| Formula | Space group | Theory | Result | experiment |
|---|---|---|---|---|
| rhombohedral Ca2 Pd2 Pt7 Sr1 | R-3m, #166 | DFT-r2SCAN | reflectance (450 nm) 57 %; reflectance (550 nm) 65 %; reflectance (633 nm) 65 %; reflectance (650 nm) 64 % | - |
| monoclinic Al2 As2 Sr1 | P2/m, #10 | DFT-r2SCAN | elastic constant (C44) 28.3 GPa; elastic constant (C55) 34.8 GPa; elastic constant (C66) 58.1 GPa; elastic constant (C15) 0.0 GPa; elastic constant (C25) 4.1 GPa; elastic constant (C35) 3.0 GPa | - |
| monoclinic Na2 O4 Ru1 | P2_1/c, #14 | DFT-r2SCAN | volume 12.6 Å³ per atom | volume 12.77 Å³/atom (293 K, diffraction) |
| double perovskite Ca2MnWO6 | - | DFT-HSE06 | sizes of the largest moments within atomic spheres (Mn) 4.21 μB | ordered moment 4.91 μB (for Mn, 1.9 K, neutron powder diffraction) |
| monoclinic Si | Cm, #8 | DFT-r2SCAN | distance to the next valence band 0.22 eV | - |
| YPd5P2 | Immm | DFT-r2SCAN | density 8.74 g/cm³ | - |
| orthorhombic Ag1 Gd2 Rb1 S4 | Cmcm, #63 | r2SCAN+rVV10 | largest spin moment within a sphere 6.96 μB; best other order less best altermagnet -3.2 meV per magnetic atom | - |
| tetragonal Mo1 Nb3 Ta4 | P4/mmm, #123 | DFT-r2SCAN | nearest neighbours (Ta–Mo) 2.79 Å; nearest neighbours (Ta–Nb) 2.84 Å | - |
| tetragonal C1 Mn1 Pd1 Y2 | P4/mmm, #123 | DFT-r2SCAN | electrons per atom (filled shells, C 2p) 3.5; band centre from the Fermi level (filled shells, C 2p) -2.71 eV | - |
| K3ZrSe3 | C2/m | r2SCAN+rVV10 | formation energy -1.43 eV per atom | - |
| rhombohedral Na1 Rh1 S1 Se1 | R3m, #160 | r2SCAN shifted to the HSE06 gap | calculated onset above band gap 0.20 eV; onset of direct absorption at 10 per μm 2.27 eV; direct absorption at 589 nm 4.5 per μm; efficiency of an ideal solar cell 0.5 μm thick by direct absorption 20.5 % | - |
| orthorhombic Ba2 Bi1 In1 Te5 | Cmc2_1, #36 | r2SCAN+rVV10 | bulk over shear modulus 1.92; longitudinal sound speed 3.00 km/s; transverse sound speed 1.67 km/s; mean sound speed 1.85 km/s; Debye temperature 166 K; minimum lattice thermal conductivity 0.32 W/(m K) | - |